Simulation summary

Within r2SCAN, hexagonal RbC<sub>8</sub> (P6/mmm) is found to have a volume of 13.5 Å³/atom.
rhombohedral Ba<sub>2</sub>NF (R-3m) (gap: own, wavelength: 589, thickness: 500) was studied in r2SCAN+rVV10 with independent particles and r2SCAN+rVV10's gap, where absorption reaches 1 per μm, where its photon energy at which absorption reaches 1 per μm equals 1.33 eV.
monoclinic MoO<sub>2</sub>F<sub>2</sub> (Cc) was studied in r2SCAN, where its largest coupling of a shear thickness vibration equals 35.1 %, its largest transverse coefficient e31,f of a clamped film equals 0.51 C/m² and its largest harvesting figure e31,f²/ε equals 3.8 GPa.
cubic Sn<sub>3</sub>Ca (Pm-3m) was studied in phonons alone in PBEsol, at 300 K, where its mean free path of electrons at 300 K equals 12.8 nm.
When AlAsO4 (P3121) is measured, the volume is 13.66 Å³/atom (diffraction). Within r2SCAN, monoclinic AlAsO<sub>4</sub> (P2/c) is found to have a volume of 8.8 Å³/atom.
Within r2SCAN, orthorhombic SiH (Pnma) is found to have a net magnetic moment of 0.00 μB/atom.
Within r2SCAN+rVV10, orthorhombic RhK<sub>2</sub>P<sub>2</sub> (Cmcm) is found to have a density of 3.43 g/cm³, an energy above competing phases of 265 meV/atom, a cohesive energy of 3.35 eV/atom and a states at Fermi level of 0.43 per eV per atom.
cubic MgSeS (P2<sub>1</sub>3) was studied in r2SCAN+rVV10, where its density equals 3.66 g/cm³, its energy above competing phases equals 74 meV/atom and its cohesive energy equals 3.59 eV/atom.
Within r2SCAN+rVV10, HfTe2Se (P21/m) is found to have a share of sunlight that a flat surface absorbs of 61 %, a plasmonic quality −ε1/ε2 at 1550 nm of 0.00, a reflectance at 1550 nm of 26 % and a contrast of the reflectance between polarisations at 1550 nm of 20 points.
In experiments on HBO2 (cubic, P-43n), the density is 2.486 g/cm³ (298 K). Within r2SCAN, orthorhombic HBO<sub>2</sub> (Pna2<sub>1</sub>) is found to have a density of 2.67 g/cm³ and a cohesive energy of 5.49 eV/atom.
cubic La<sub>3</sub>CaN (Pm-3m) was studied in r2SCAN, where its volume equals 29.8 Å³/atom.
monoclinic CaGeP<sub>2</sub>Se<sub>6</sub> (P2<sub>1</sub>) was studied in r2SCAN, for one domain at 0 K, where its size of the longitudinal piezoelectric coefficient d along c equals 0.0 pC/N.
Within r2SCAN+rVV10, CsSbCl6 (C2/c) is found to have a net magnetic moment of 0.00 μB/atom.
Experimentally, GaSb (F-43m) has a band gap of 0.7 eV (cubic, 300 K). Within derived from G0W0@r2SCAN, GaSb-I is found to have a theoretical band gap by G0W0 of 0.92 eV.
Within r2SCAN+rVV10, triclinic La<sub>2</sub>AsO<sub>4</sub>N<sub>3</sub> (P-1) is found to have a formation energy of -2.06 eV/atom.
monoclinic BiBr<sub>3</sub> (P2<sub>1</sub>/c) was studied in r2SCAN+D4, where its frequency of ²⁰⁹Bi's highest NQR line equals 26.7 MHz.
In the lab, Mn2CsP2 (I4/mmm) shows an ordered moment of 2.94 μB (for Mn, at 3.5 K, by neutron diffraction, on a powder). Within r2SCAN, tetragonal Mn<sub>2</sub>CsP<sub>2</sub> (I4/mmm) is found to have a largest atomic moment of 3.50 μB, a magnetisation of 0.00 T, a size of the spin polarisation at Fermi level of 0.0 % and a lead of parallel spins over the best other order of -258 meV per magnetic atom.
As measured, SnV3 (Pm-3n) has a volume of 15.35 Å³/atom (diffraction). Within r2SCAN, orthorhombic SnV<sub>3</sub> (Cmcm) (no spin) is found to have a volume of 15.2 Å³/atom.
cubic Ca<sub>3</sub>PN (Pm-3m) was studied in r2SCAN, where its theoretical least direct gap equals 1.14 eV.
Ni2GeP5 (C2/m) was studied in r2SCAN, where its volume equals 15.2 Å³/atom.
Within r2SCAN+rVV10, monoclinic AgSb<sub>2</sub>Se<sub>3</sub>Cl (C2/m) is found to have a static dielectric constant of 42.4.
LiSr2CuN2 (C2/m) (temperature: 300, bands: hse06, carriers: holes, doping: 19) was studied in AMSET without the carriers' screening of phonons (r2SCAN's bands fitted to HSE06's, with spin-orbit coupling), where its share of polar phonons in the pure crystal's scattering of holes at 300 K equals 93 %, its rate at which polar phonons scatter holes in the pure crystal at 300 K equals 167.5 per ps, its conductivity with 10¹⁹ holes per cm³ at 300 K by AMSET equals 7 S/cm and its Seebeck coefficient with 10¹⁹ holes per cm³ at 300 K by AMSET equals 438 μV/K.
orthorhombic Cs<sub>2</sub>Te<sub>2</sub>O<sub>5</sub> (Amm2) was studied in HSE06, where its theoretical least direct gap equals 3.17 eV, its density equals 4.78 g/cm³ and its energy above competing phases equals 30 meV/atom.
orthorhombic RhTaP (Pnma) was studied in optB86b-vdW, where its net magnetic moment equals 0.00 μB/atom.
Within r2SCAN, cubic NiYbH<sub>3</sub> (Pm-3m) is found to have a phonon-limited resistivity at 300 K along the best direction in r2SCAN of 5.38 μΩ cm, a ratio of the highest to the lowest resistivity by direction in r2SCAN of 1, a phonon-limited resistivity at 77 K by Ziman's formula in r2SCAN of 0.49 μΩ cm, a rise of the phonon-limited resistivity with temperature at 300 K in r2SCAN of 0.67 % per K, a Drude lifetime of the electrons at 300 K in r2SCAN of 56.6 fs and a plasma energy in r2SCAN of 4.01 eV.
Within r2SCAN+rVV10, orthorhombic MgSe<sub>2</sub>O<sub>5</sub> (Pbcn) is found to have a formation energy of -1.46 eV/atom.
Within r2SCAN, L21 GaNi<sub>2</sub>Sc is found to have a share of sunlight that a flat surface absorbs of 42 %, a plasmonic quality −ε1/ε2 at 800 nm of 0.62, a reflectance at 800 nm of 64 % and a transmittance of daylight through a film 10 nm thick of 30 %.
Within HSE06+D3, Ga(NH3)F3 (Aem2) is found to have a theoretical least direct gap of 7.75 eV, a density of 3.32 g/cm³ and an energy above competing phases of -16 meV/atom.
Within r2SCAN, monoclinic Al<sub>4</sub>Cu<sub>5</sub>Si (C2/m) is found to have a volume of 14.1 Å³/atom.
Within G0W0@r2SCAN, triclinic CNOF<sub>5</sub> (P1) is found to have a theoretical excess of the least direct gap over the band gap by G0W0, before the exciton of 0.00 eV.
Within r2SCAN, monoclinic TmLiO<sub>2</sub> (P2<sub>1</sub>/c) (remark: without LO-TO splitting) is found to have a highest zone-center phonon frequency of 668 cm-1.
Cs2TiGe3O9 (P63/m) was studied in HSE06, where its theoretical band gap equals 4.99 eV.